Crystal & Symmetry & Theory & Result & experiment \\
\hline
GaAl2N3 & Immm & HSE06@PBE & theoretical band gap 3.76 eV & GaAl2N3 (alloy, P63mc): band gap = 4.87 eV (film, optical transmittance and reflectance) \\
SnGaTe$_{2}$ & #123 & r2SCAN & density of states within about 0.2 eV of the Fermi energy 0.495 states/eV per atom; mean Fermi velocity ⟨v$_{F}$⟩ 6.117 10⁵ m/s & - \\